Computed values

| Formula | Space group | Case | experiment | Theory | Remark | Formation enthalpy [eV/atom] |
|---|---|---|---|---|---|---|
| YSc₂Al₃N₆ | Cm | - | - | AM05 | doubtful: it includes the strain energy of another functional's geometry | -1.36 |
| Co4HfZrSi4 | Cmmm | - | - | DFT (PBE) | doubtful: it includes the strain energy of another functional's geometry | -0.73 |
| ScInGaN3 | Cm | - | - | DFT-LDA | doubtful: it includes the strain energy of another functional's geometry | -0.94 |
| Cd2SeS | Pmn21 | - | - | revPBE+D3 | doubtful: it includes the strain energy of another functional's geometry | -0.68 |
| YPb₂TaO₆ | Amm2 | - | - | DFT (PBE) | - | -2.32 |
| Al₂CS | R3m | - | - | DFT-LDA | doubtful: it includes the strain energy of another functional's geometry | -0.51 |
| wurtzite Si₀.₅Ge₀.₅ | P6₃mc | - | - | r2SCAN meta-GGA | - | 0.03 |
| Cd₅HgS₃Se₃ | Pm | - | - | PBE+rVV10L | doubtful: it includes the strain energy of another functional's geometry | -0.53 |
| AlIn₅As₆ | Cm | - | - | PET-OMAD-S (machine-learned potential) | - | -0.23 |
| PdPtSe₂S₂ | P1̄ | - | - | DFT-LDA | doubtful: it relaxed to a cell whose proportions differ from the given one's by over 8% | -0.27 |
| monoclinic GaTe | C2/m | sheet, 1 layer | - | PBE+D3 | doubtful: it includes the strain energy of another functional's geometry | -0.32 |
| rutile-type ZrO₂ | - | - | ZrO2 (monoclinic, P21/c): formation enthalpy -258.5 kcal/mol (298 K) | SCAN | doubtful: it includes the strain energy of another functional's geometry | -3.78 |
| cubic InP | F4̄3m | - | formation enthalpy -75 kJ/mol (298 K, thermochemical tables) | MACE-MPA-0 (machine-learned potential) | - | -0.23 |
| Hg₂P₃Cl | C2/c | - | - | PET-OMAD-S (machine-learned potential) | - | -0.24 |
| Ga2AlBN2P2 | Pm | - | - | PET-OMat-S (machine-learned potential) | - | -0.38 |
| SmScCo₄ | F4̄3m | - | - | DFT (PBEsol) | doubtful | -0.20 |